DFT results

Task: estimate the LDA result for Au<sub>4</sub>NCl in I-4m2 (at 8 GPa).
Answer: average volume per atom 16.6 Å³ per atom

Q: What does MACE-MPA-0 (machine-learned potential) give for LiInFe4O8 in F-43m (remark: not the ground state)?
A: The average volume per atom is 11.7 Å³ per atom.

Q: What does PBEsol give for Nb<sub>5</sub>C<sub>2</sub>N<sub>3</sub> in R-3m (at 2 GPa)?
A: The average volume per atom is 10.7 Å³ per atom.

Task: estimate the rev-vdW-DF2 result for Mg in Im-3m.
Answer: average volume per atom 23.5 Å³ per atom
Experimentally, Mg (P63/mmc) has a volume of 23.24 Å³/atom (diffraction).